DFT results

Q: What does DFT-PBE give for Ni3Si in Pm-3m?
A: The cell volume per atom is 10.8 Å³ per atom.

Task: estimate the DFT-PBE result for InSn in Cmme (at 0.5 GPa).
Answer: cell volume per atom 27.6 Å³ per atom

Task: estimate the DFT-PBE result for Sr2TiSnO6 in P4/mmm.
Answer: cell volume per atom 13.0 Å³ per atom

Q: What does MACE-MPA-0 (machine-learned potential) give for Fe4Ta2O9 in P-3c1 (-0.75% isotropic strain within the (0001) plane)?
A: The cell volume per atom is 11.7 Å³ per atom.

Q: What does GFN1-xTB (tight binding) give for InGaN2 in P63mc (under 6 GPa pressure)?
A: The cell volume per atom is 13.2 Å³ per atom.

Q: What does DFT (LDA) give for Pt3PdGeSi3 in Pm?
A: The cell volume per atom is 14.9 Å³ per atom.

Q: What does DFT-PBEsol give for TiNbSi4 in Pmma (-1.5% isotropic strain within the (001) plane)?
A: The cell volume per atom is 14.0 Å³ per atom.

Q: What does DFT-PBEsol give for CoNi in Imma?
A: The cell volume per atom is 10.4 Å³ per atom.

Q: What does DFT-PBE give for WPbSi2O8 in Pm?
A: The cell volume per atom is 11.7 Å³ per atom.

Q: What does DFT-PBEsol give for ScYN2 in P3m1?
A: The cell volume per atom is 15.1 Å³ per atom.

Task: estimate the DFT-PBEsol result for hexagonal BaTiO3 in P63/mmc.
Answer: cell volume per atom 13.0 Å³ per atom
In the lab, it shows a volume of 13.21 Å³/atom (296 K, diffraction).

Task: estimate the rigid-ion Morse (force field) result for MgZnO2 in P3m1 (+3% axial strain in the [11-20] direction).
Answer: cell volume per atom 11.9 Å³ per atom

Task: estimate the DFT (LDA) result for cubic SrHfO3 (under 3 GPa pressure).
Answer: cell volume per atom 13.2 Å³ per atom

Task: estimate the PBE+D3(BJ) result for Si4C3Ge in Amm2.
Answer: cell volume per atom 12.5 Å³ per atom

Task: estimate the rev-vdW-DF2 result for BaMnAsCl in Cm (+1.2% isotropic strain within the (001) plane).
Answer: cell volume per atom 29.3 Å³ per atom

Q: What does DFT-PBEsol give for LaBiAl2O6 in P-3m1?
A: The cell volume per atom is 13.1 Å³ per atom.